[HSE06] NaTaF6 (P42/mcm): calculated smallest direct gap = 8.286 eV
[AM05] Cs2Te5 (C2/m, #12): calculated smallest direct gap = 0.720 eV
[HLE17] Mg3ZnO4 (Pmm2), at 4 GPa: calculated smallest direct gap = 4.239 eV
[r2SCAN] BeCu2SiS4 (I-42m, #121): calculated smallest direct gap = 1.998 eV
[LDA] LaLuO3 (R-3, #148): calculated smallest direct gap = 4.020 eV; vs observed: LaLuO3 (Pnma): optical gap 5.6 eV (at an unstated temperature, on a single crystal)
[LDA] BeCN2 (I-4m2, #119), +2% [001] uniaxial strain, lateral dimensions fixed: calculated smallest direct gap = 3.683 eV
[HSE06+D3(BJ)] ZrPtS3Te (P3m1, #156): calculated smallest direct gap = 0.871 eV
[LDA] KLiSnS2 (C2/m, #12), P = 1 GPa: calculated smallest direct gap = 1.456 eV
[HSE06] YAuS2 (R-3m, #166): calculated smallest direct gap = 3.615 eV
[mBJ] brownmillerite Sr2In2O5, (100) in-plane biaxial strain of +2.4%: calculated smallest direct gap = 2.755 eV
[HSE06+D3(BJ)] Au4H4SeS3 (Cm, #8), (100) in-plane biaxial strain of -1.6%: calculated smallest direct gap = 2.200 eV
[GLLB-SC] Sr2CN2I2 (C2/m, #12): calculated smallest direct gap = 6.925 eV
[HSE06] CsLuTe2 (R-3m, #166): calculated smallest direct gap = 2.657 eV
[HSE06] RbScO2 (P4/nmm, #129): calculated smallest direct gap = 5.171 eV
[TASK] wurtsalt ZnZrN2, +3% equibiaxial strain in (0001), other strain components zero: calculated smallest direct gap = 3.364 eV
[AM05] yavapaiite-type BaGeP2O8 (C2/m): calculated smallest direct gap = 4.384 eV
[evGW@r²SCAN] Ba2HgO2Cl2 (C2/m, #12): calculated smallest direct gap = 6.817 eV
[revPBE0] Al4Se3S3 (Cm, #8), -1% strain applied along the [001] axis: calculated smallest direct gap = 3.184 eV
[DD-RSH-CAM] CsLiPdF6 (P312, #149): calculated smallest direct gap = 9.061 eV
[HSE06] GaAl2N3 (P-3m1, #164): calculated smallest direct gap = 5.559 eV; vs observed: GaAl2N3 (alloy, P63mc): band gap 4.87 eV (film, optical transmittance and reflectance)
[DD-RSH-CAM] Ba2Ag2SeTeF2 (P4mm), +3% biaxial strain in the (100) plane: calculated smallest direct gap = 2.544 eV
[HSE06] Li2RaPbSe4 (I-42m): calculated smallest direct gap = 1.715 eV, hole mass (harmonic mean over directions) = 0.793 m_e
[AK13] Ag2Al2Se3Te (C2, #5), (001) in-plane biaxial strain of -3%: calculated smallest direct gap = 2.661 eV
[PBEsol] Y2O2Se (P-3m1, #164), +3.6% equibiaxial strain in (0001), other strain components zero: calculated smallest direct gap = 2.340 eV
[DD-r²SCANH] zinc-blende SrO (F-43m, #216): calculated smallest direct gap = 6.195 eV; vs observed: SrO (phase not stated): smallest direct gap 5.79 eV (2 K, at X)
[TASK] In2AlN3 (P-3m1, #164), (0001) in-plane biaxial strain of +0.8%: calculated smallest direct gap = 2.089 eV
[DD-RSH-CAM] YAlO3 (R3c), on the lattice of BiAlO3: calculated smallest direct gap = 8.265 eV
[TASK] LuScGe2O7 (C2): calculated smallest direct gap = 6.090 eV
[HSE06] GeSe2O6 (P2_1/c, #14): calculated smallest direct gap = 5.853 eV; vs observed: band gap 5.27 eV (powder, optical diffuse reflectance)
[M06-HF] Li3Sb (Pm-3n): calculated smallest direct gap = 5.140 eV; vs observed: Li3Sb (Fm-3m): smallest direct gap 3.1 eV (film, optical)
[GW (G0W0@r²SCAN)] NaAg2InCl6 (R3, #146): calculated smallest direct gap = 4.061 eV
[DD-RSH-CAM] MgZnS2 (P3m1), +1.2% biaxial strain in the (0001) plane: calculated smallest direct gap = 4.292 eV